Calculated properties

## VMn2Si in P4/mmm, No. 123
r²SCAN results
remark: doubtful
density of states within about 0.2 eV of the Fermi level: 0.556 states/eV per atom
mean Fermi velocity: 2.756 10⁵ m/s
spin polarisation near the Fermi level: -94.56 %
largest spin moment on one atom: 0.899 μB

## Ge2HgS2Te in P-3m1, No. 164, under an applied pressure of 3 GPa
r²SCAN results
volume: 21.4 Å³ per atom

## SnSe in R-3m
r2SCAN+rVV10 results
bulk modulus: 28 GPa
observed: SnSe (Pnma): bulk modulus 31 GPa (isothermal)

## MoMnFeZn in F-43m, No. 216, under biaxial strain of -4.5% in the (001) plane, other dimensions fixed
PBEsol results
orbital moment of the most magnetic element: 0.015 μB
energy relative to the unstrained cell: 90.80 meV/atom
mean in-plane stress, positive in tension: -29.46 GPa

## CsMg4SbAs2 in P4/mmm, No. 123, ε_biax = +2% in the (100) plane
PBEsol results
mean electron effective mass: 0.18 electron masses

## Ca7Bi3O2 in I4/mmm, No. 139
HSEsol results
volume: 24.6 Å³ per atom

## pyrite-type lead dioxide, ε_biax = -0.5% in the (001) plane
r²SCAN results
volume: 12.9 Å³ per atom
observed: unstrained PbO2 (P42/mnm): volume 13.88 Å³/atom (diffraction)

## V2MoO8 in Cmm2, No. 35
r²SCAN results
remark: doubtful
mean electron effective mass: 1.01 electron masses

## zinc titanium nitride in I-42d, No. 122
r²SCAN results
volume: 12.0 Å³ per atom

## Cu2BiAlSe4 in I-42m, No. 121
SevenNet-0 (machine-learned potential) results
volume: 25.1 Å³ per atom

## Ag5Cu3 in Amm2, No. 38
PET-OMAD-S (machine-learned potential) results
bulk modulus: 124 GPa

## Sr2CaBr6 in C2/m, No. 12, -1.5% axial strain in the [001] direction
r2SCAN+D3(BJ) results
volume: 33.6 Å³ per atom

## SrHgSn2 in Cmcm
r²SCAN results
density: 7.247 g/cm³
mean distance to the nearest neighbour: 2.989 Å
lattice constant a: 4.664 Å
lattice constant b: 19.93 Å
lattice constant c: 5.181 Å
mean distance from the Hg site to its 5 nearest neighbours: 2.922 Å

## HCdOF in Pmn21, No. 31
HSE06 results
formation energy: -1.60 eV per atom

## chalcopyrite copper gallium telluride, +0.5% axial strain in the [110] direction
PBEsol results
computed band gap: 0.33 eV
observed: unstrained CuGaTe2 (chalcopyrite, I-42d): band gap 1.23 eV

## MgGa2S2Se2 in P1
LC-ωPBE results
remark: without LO-TO splitting
highest zone-center phonon frequency: 382 cm⁻¹

## Sn3Pb3S2Te4 in Pm, +1% uniaxial strain along [100]
N12 results
energy relative to the unstrained cell: 0.308 meV/atom
uniaxial stress, positive in tension: 0.333 GPa

## CrPt9Au2 in P4/mmm, No. 123
MACE-MPA-0 (machine-learned potential) results
bulk modulus: 218 GPa

## LiSc2NbO6 in R3, No. 146
PBEsol results
volume: 11.4 Å³ per atom

## Pb2Mg2SSe3 in P4mm, No. 99, under an applied pressure of 3 GPa
r²SCAN results
computed smallest direct gap: 1.304 eV

## Al4GaP3As2 in Cm, No. 8
PET-MAD-S 1.6 (machine-learned potential) results
lowest optical phonon at the zone centre (negative if imaginary): 79.87 cm⁻¹

## PdTi7Ge4 in P-3m1, No. 164
MACE-MPA-0 (machine-learned potential) results
volume: 15.9 Å³ per atom

## wurtzite indium antimonide
r2SCAN+D3(BJ) results
computed band gap: 0.15 eV
observed: InSb (zinc blende, F-43m): band gap 0.23 eV (literature experimental data extrapolated to 0 K)

## Cs2RbVOF5 in I4mm, No. 107
HSE06 results
net magnetic moment: 0.10 μB per atom

## ScCu4P2 in P42/mnm, No. 136
PET-OMat-S (machine-learned potential) results
remark: without LO-TO splitting
highest zone-center phonon frequency: 367 cm⁻¹

## Ni3GeSe2 in P63/mmc, on the lattice of Ni3GeTe2
r2SCAN+D3(BJ) results
mean distance to the nearest neighbour: 2.359 Å
mean distance from the Se site to its 4 nearest neighbours: 2.435 Å

## PbGd2NiO5 in Immm, No. 71
r²SCAN results
remark: doubtful: it includes the strain energy of another functional's geometry
formation energy: -2.52 eV per atom

## LuScCu2O2Se2 in P4mm, No. 99
PBEsol results
computed smallest direct gap: 1.234 eV

## Sc4PtCdAlGa in R3m, No. 160
r²SCAN results
formation energy: -0.71 eV per atom

## ZrAuAl in Imma
PET-MAD-S 1.6 (machine-learned potential) results
volume: 17.9 Å³ per atom

## W3SnSe8 in P-6m2, No. 187
HSE06+D3(BJ) results
remark: doubtful: it includes the strain energy of another functional's geometry
formation energy: -0.40 eV per atom

## AsF3 in P63/mmc
r²SCAN results
onset of strong absorption (10 per μm): 4.020 eV
reflectance at 589 nm: 15.39 %
refractive index at 589 nm: 2.291
extinction coefficient at 589 nm: 0.000
refractive index at 193 nm: 2.424
extinction coefficient at 193 nm: 0.995